Calculated properties

rhombohedral Li8PtO6 (R-3), at 2.5 GPa by PET-MAD-S 1.6 (machine-learned potential) → volume 8.2 A^3/atom
rhombohedral SnLa2TiO6 (R-3) by PBE → volume 14.9 A^3/atom
palladium (Pd) by optB88-vdW → volume 15.3 A^3/atom; vs measured: volume 14.75 Å³/atom (diffraction)
8H-zinc sulfide (P6_3mc), (0001)-plane biaxial strain: +1% by Stillinger-Weber (force field) → volume 19.9 A^3/atom; vs measured: unstrained ZnS (8-layer polytype, P63mc): volume 19.71 Å³/atom (diffraction)